According to Stillinger-Weber (force field), tetragonal Hg₂SSe [P4̄m2, #115] (+0.5% uniaxial strain along [001]) (remark: without LO-TO splitting) has a highest zone-center phonon of 338 cm-1.
At the PBEsol level, cubic LiZn [Pm3̄m, #221] shows a formation energy of -0.12 eV/atom.
At the PBE level, monoclinic Si₂GeO₆ [C2, #5] shows a lattice constant a of 8.781 Å, a lattice constant b of 4.992 Å, a lattice constant c of 5.561 Å, a density of 3.062 g/cm³, a mean distance to the nearest neighbour of 1.642 Å and a β of the conventional cell of 90.63 °.
According to PBE, tetragonal BaMnSb₂ [I4/mmm, #139] has a volume of 30.7 Å³/atom. Experimentally, BaMnSb2 (I4/mmm) has a volume of 31.22 Å³/atom (diffraction).
At the PBE level, monoclinic ScGaAl₂N₄ [Pm, #6] (+3.6% shear strain between [001] and [010]) shows an electron effective mass of 0.31 m_e.
At the PBE0 level, monoclinic HfTi₂VO₈ [Cm, #8] shows a computed band gap of 3.72 eV.
At the vdW-DF-cx level, fluorite thorium oxide (+3.6% shear strain between [001] and [110]) shows a computed band gap of 4.41 eV. In the lab, unstrained ThO2 (fluorite (cubic), Fm-3m) shows a band gap of 5.4 eV (single crystal, spectroscopic ellipsometry).
At the PBEsol level, rhombohedral Na₂HfMoO₆ [R3, #146] (+1% uniaxial strain along [1-100]) shows a lattice constant a of 5.541 Å, a lattice constant c of 13.58 Å, a density of 5.779 g/cm³, a mean distance to the nearest neighbour of 2.021 Å, a shortest distance from Na to its first shell of neighbours of 2.401 Å and a longest distance from Na to its first shell of neighbours of 2.427 Å.
At the PW91 level, rhombohedral Sc₂InGaO₆ [R3, #146] (+1% biaxial strain in the (0001) plane) shows a computed smallest direct gap of 3.031 eV.
According to r2SCAN, orthorhombic Cs₂SnAs₂ [Ibam, #72] has a volume of 40.6 Å³/atom. When Cs2SnAs2 (Ibam) is measured, the volume is 39.40 Å³/atom (diffraction).
At the PET-OMat-S (machine-learned potential) level, monoclinic Ga₃Al₃As₂Sb₄ [Cm, #8] shows a lowest optical phonon at the zone centre (negative if imaginary) of 41.52 cm⁻¹.
At the HSE06@PBE level, Zn2HfSnO6 [R3] (+2% biaxial strain in the (0001) plane) shows a computed smallest direct gap of 4.358 eV.